Simulation summary

C$_{22}$H$_{12}$N$_2$O$_2$S in P$\bar{1}$, No. 2, at 1.5 GPa by rVV10 (remark: without LO-TO splitting) => highest zone-center phonon 3190 cm⁻¹
parawollastonite-type CdSiO$_3$, +2% uniaxial strain along [010], other dimensions held by DFT (r2SCAN) (remark: without LO-TO splitting) => highest zone-center phonon 1099 cm⁻¹
TaNb2VN4 in Pmm2 by DFT (r2SCAN) (remark: without LO-TO splitting) => highest zone-center phonon 660 cm⁻¹
Mg$_4$Ta$_2$O$_9$ in P$\bar{3}$, No. 147 by MACE-MPA-0 (machine-learned potential) (remark: doubtful; without LO-TO splitting) => highest zone-center phonon 893 cm⁻¹; vs experiment: Mg4Ta2O9 (P-3c1): highest zone-centre phonon 823 cm⁻¹ (powder, 84 K, Raman scattering)
CoAg$_6$ in R$\bar{3}$m, No. 166 by EAM (force field) (remark: without LO-TO splitting) => highest zone-center phonon 225 cm⁻¹
BaSe$_2$O in P$\bar{4}$2$_1$m, No. 113 by MACE-MPA-0 (machine-learned potential) (remark: without LO-TO splitting) => highest zone-center phonon 407 cm⁻¹
TiPt$_6$Ge$_6$ in P6/mmm, No. 191 by PET-OMat-S (machine-learned potential) (remark: without LO-TO splitting) => highest zone-center phonon 256 cm⁻¹
Ti$_5$Ga in Cmmm, No. 65 by MACE-MPA-0 (machine-learned potential) (remark: without LO-TO splitting) => highest zone-center phonon 198 cm⁻¹